Computed values

Task: estimate the PBEsol result for FeCu2Co2Pt4 (Cm, no. 8).
Answer: theoretical energy gap 0.00 eV

Q: What does WC give for a KAuO2(100) slab (Cmcm, no. 63) (film thickness 6.5 Å)?
A: The theoretical energy gap is 0.55 eV.

Task: estimate the HISS+SOC result for a Ca2CdAsBi(100) slab (Cmc2_1, no. 36) (film thickness 4.5 Å).
Answer: theoretical energy gap 0.61 eV

Q: What does r2SCAN give for Ba4MgSn (P4/mmm, no. 123)?
A: The theoretical energy gap is 0.00 eV.

Q: What does HISS give for Ti2GaN (R3m, no. 160)?
A: The theoretical energy gap is 0.00 eV.

Q: What does r2SCAN give for SrPb4SeS4 (Imm2)?
A: The theoretical energy gap is 1.27 eV.

Task: estimate the PBEsol result for VMo6 (R-3m, no. 166).
Answer: theoretical energy gap 0.00 eV

Q: What does evGW0@PBEsol give for PbZnSe2 (P6_3mc, no. 186)?
A: The theoretical energy gap is 1.19 eV.

Q: What does HSE06 give for an AuAg3(110) slab (Cmcm, no. 63) (film thickness 9.9 Å)?
A: The theoretical energy gap is 0.00 eV.

Q: What does HSE06 give for Hf2Ta2CN3 (P-3m1, no. 164)?
A: The theoretical energy gap is 0.00 eV.

Task: estimate the HSE06 result for a CuNi3Sn2Sb(010) slab (Cm, no. 8) (film thickness 8.0 Å).
Answer: theoretical energy gap 0.00 eV

Task: estimate the HSE06 result for Hf2S2TeSe (Imm2) (remark: doubtful).
Answer: theoretical energy gap 0.23 eV

Task: estimate the PBEsol result for ZrSc2Ir6Co3 (C2/m, no. 12).
Answer: theoretical energy gap 0.00 eV

Q: What does rev-vdW-DF2 give for a MgC2(100) slab (P4_2/mnm, no. 136) (film thickness 15.7 Å)?
A: The theoretical energy gap is 1.96 eV.

Q: What does HSE06 give for a CaAgGe2(010) slab (P2_1/m, no. 11) (film thickness 8.5 Å)?
A: The theoretical energy gap is 0.00 eV.

In the lab, BaZrO3 (Pm-3m) shows a band gap of 5.0 eV (perovskite, powder, optical spectroscopy).
Q: What does LAK give for cubic perovskite BaZrO3?
A: The theoretical energy gap is 3.87 eV.

Task: estimate the HSE06 result for a TiCoGe2(100) slab (P4/nmm, no. 129) (film thickness 3.7 Å).
Answer: theoretical energy gap 0.00 eV

Q: What does r2SCAN give for a NaLiTe(100) slab (P4/nmm, no. 129) (film thickness 11.2 Å)?
A: The theoretical energy gap is 2.43 eV.

Q: What does rVV10 give for a 2D form of Ni2SeS3 (P-3m1, no. 164) (1 monolayer)?
A: The theoretical energy gap is 0.35 eV.

Task: estimate the HSE06 result for a La2BiTe(11-20) slab (R-3m, no. 166) (film thickness 9.2 Å).
Answer: theoretical energy gap 0.00 eV

Task: estimate the BEEF-vdW result for a Hf3Ru2Pd(101) slab (P4/mmm, no. 123) (film thickness 12.1 Å).
Answer: theoretical energy gap 0.00 eV

Q: What does HSE06 give for a TlI3(001) slab (Pnma, no. 62) (film thickness 14.4 Å)?
A: The theoretical energy gap is 2.66 eV.

Q: What does HSE06 give for a NbWO4(110) slab (I4_1md, no. 109) (film thickness 7.3 Å)?
A: The theoretical energy gap is 0.00 eV.

Task: estimate the HSE06 result for CuSnS3 (P21/m).
Answer: theoretical energy gap 0.00 eV